{"formula": "monoclinic Ti2GeSi3", "sg": "#3", "case": "As incorporated on the Ge sublattice (site 1 of 2), on 1 of 6 sublattice sites", "xc": "r²SCAN", "density of states within about 0.4 eV of the Fermi level [states/eV per atom]": 0.321}
{"formula": "cubic Cd4TeS3", "sg": "#215", "xc": "MACE-MPA-0+D3(BJ) (machine-learned potential)", "volume [Å³/atom]": 27.5}
{"formula": "monoclinic TaHf2S5Se", "sg": "#8", "case": "nanosheet, 2-layer stack", "xc": "PBE+D3(BJ)", "density of states within about 0.2 eV of the Fermi level [states/eV per atom]": 0.296}
{"formula": "orthorhombic CrWSi4", "sg": "#65", "case": "(100) slab, t_film = 9.0 Å", "xc": "GGA-PBEsol", "remark": "doubtful: it includes the strain energy of another functional's geometry", "surface energy [J/m2]": 2.36}
{"formula": "monoclinic CdGeI4", "sg": "#6", "case": "nanosheet, 3-layer stack", "xc": "PBE+D3(BJ)", "electron affinity [eV]": 3.94}
{"formula": "cubic Ag3CuBr4", "sg": "#215", "xc": "PW91", "mean electron mass [m_e]": 0.17}
{"formula": "rhombohedral NbSTe", "sg": "#160", "case": "nanosheet, 2-layer stack", "xc": "vdW-DF-C09", "remark": "doubtful", "work function [eV]": 5.31}
{"formula": "tetragonal ruthenium dioxide", "sg": "#136", "case": "(001) slab, t_film = 4.6 Å", "xc": "RPBE", "remark": "doubtful: it includes the strain energy of another functional's geometry", "surface energy [J/m2]": 1.69}
{"formula": "MnBi2Se2Te2", "sg": "P1", "xc": "r2SCAN+rVV10", "largest spin moment on one atom [μB]": 4.428}
{"formula": "rhombohedral In2PSb", "sg": "#160", "case": "(11-20) slab, t_film = 8.8 Å", "xc": "GGA-PBEsol", "calculated band gap [eV]": 0.91}
{"formula": "rhombohedral Si2GeSn", "sg": "#160", "case": "(11-20) slab, H-terminated 4.1 Å slab", "xc": "GGA-PBEsol", "electron affinity [eV]": 3.15}
{"formula": "orthorhombic Ti2NbHf2C5", "sg": "#44", "xc": "r²SCAN", "density of states within about 0.2 eV of the Fermi level [states/eV per atom]": 0.193}
{"formula": "B1 lithium hydride", "case": "Ni incorporated on the Li sublattice, Ni doping level: 12.5%", "xc": "r²SCAN", "calculated gap between filled and empty levels [eV]": 0.000}
{"formula": "trigonal Ga3InSe2S2", "sg": "#156", "xc": "PBE0@PBE", "calculated widest gap near the Fermi level [eV]": 2.393, "calculated gap between filled and empty levels [eV]": 2.393}
{"formula": "KNbO3", "sg": "P4mm", "case": "neutral O vacancy (next to 1 Nb), 30-atom cell", "xc": "r²SCAN", "remark": "doubtful: the moment doesn't fit the electron count, so bands are partly filled on this k-mesh", "net spin moment of the cell [μB]": 0.623, "largest spin moment on one atom [μB]": 0.052}
{"formula": "diamond-cubic germanium", "sg": "#227", "xc": "PBE+SOC", "remark": "doubtful", "density of states within about 0.2 eV of the Fermi level [states/eV per atom]": 0.017}
{"formula": "rutile VO2", "sg": "P42/mnm", "case": "(100) surface, 11.3 Å film", "xc": "GGA-PBE", "density of states within about 0.2 eV of the Fermi level [states/eV per atom]": 0.429, "spin polarisation near the Fermi level [%]": 98.09, "largest spin moment on one atom [μB]": 1.260}
{"formula": "2H-aluminum nitride", "case": "C incorporated on the N sublattice, (0001)-oriented, in-plane biaxial strain of +0.75%, 1 of 18 sites doped", "xc": "GGA-PBEsol", "remark": "doubtful", "net spin moment of the cell [μB]": 1}
{"formula": "CaF2-type nickel disilicide", "case": "neutral Si-on-Ni antisite defect, 24-atom cell, Ni-rich growth conditions", "xc": "AM05", "remark": "doubtful: it includes the strain energy of another functional's geometry", "defect formation energy [eV]": 3.60}
{"formula": "trigonal NiPt2", "sg": "#164", "case": "(0001) slab, t_film = 19.4 Å", "xc": "GGA-PBE", "remark": "doubtful: it includes the strain energy of another functional's geometry", "surface energy [J/m2]": 0.95}
{"formula": "rhombohedral Sn3WS8", "sg": "#166", "case": "neutral H interstitial, 24-atom cell, chemical potentials of the pure elements", "xc": "PW91", "remark": "doubtful: it includes the strain energy of another functional's geometry", "defect formation energy [eV]": -0.52}
{"formula": "litharge (lead(II) oxide)", "case": "nanosheet, 3-layer stack", "xc": "DFT-LDA", "cleavage energy [J/m2]": 0.33}
{"formula": "rhombohedral Cd5S3Se2", "sg": "#160", "xc": "MACE-MPA-0 (machine-learned potential)", "volume [Å³/atom]": 27.8}
{"formula": "gray tin (tin)", "xc": "SevenNet-0 (machine-learned potential)", "volume [Å³/atom]": 36.6, "measured": "volume = 34.19 Å³/atom (diffraction)"}
{"formula": "C54 TiGe2", "sg": "Fddd", "case": "(100) surface, 5.0 Å film", "xc": "BLYP", "density of states within about 0.2 eV of the Fermi level [states/eV per atom]": 0.764}
{"formula": "Co", "sg": "Fm-3m", "case": "(111) surface, 12.0 Å film", "xc": "GGA-PBE", "calculated band gap [eV]": 0.00, "measured": "bulk Co (A1, Fm-3m): band gap = 0 eV (metallic, no gap)"}
{"formula": "hexagonal AlTi2Hf2N3", "sg": "#194", "case": "As incorporated on the N sublattice (next to 6 Hf), As doping level: 5.56%", "xc": "GGA-PBE", "density of states within about 0.4 eV of the Fermi level [states/eV per atom]": 0.310}
{"formula": "trigonal Al2YN3", "sg": "#164", "case": "neutral Y vacancy defect, 24-atom simulation cell", "xc": "GGA-PBE", "remark": "doubtful: the moment doesn't fit the electron count, so bands are partly filled on this k-mesh", "net spin moment of the cell [μB]": 2.708, "largest spin moment on one atom [μB]": 0.238}
{"formula": "CuAu-ordered InAlAs2", "sg": "P-4m2", "case": "neutral In vacancy, under -2.4% of biaxial strain in the (001) plane, 32-atom cell, from the pure elements", "xc": "MACE-MPA-0 (machine-learned potential)", "defect formation energy [eV]": 1.76}
{"formula": "LiSr2CoN2", "sg": "P42/mnm", "case": "Na substituting for Li, 1 in 4", "xc": "AM05+U", "net spin moment of the cell [μB]": 8, "largest spin moment on one atom [μB]": 1.848}
{"formula": "tetragonal MoW2Nb2", "sg": "#139", "case": "neutral Mo-on-Nb antisite defect, 25-atom cell, chemical potentials of the pure elements", "xc": "DFT-LDA", "defect formation energy [eV]": 0.12}
{"formula": "PbSb2O6-type CaSb2O6", "sg": "P-31m", "case": "(11-20) surface, 7.9 Å film", "xc": "GGA-PBEsol", "mean distance to the nearest neighbour [Å]": 1.995, "distance between the film's outermost nuclei [Å]": 7.227, "shortest distance between two atoms [Å]": 1.865}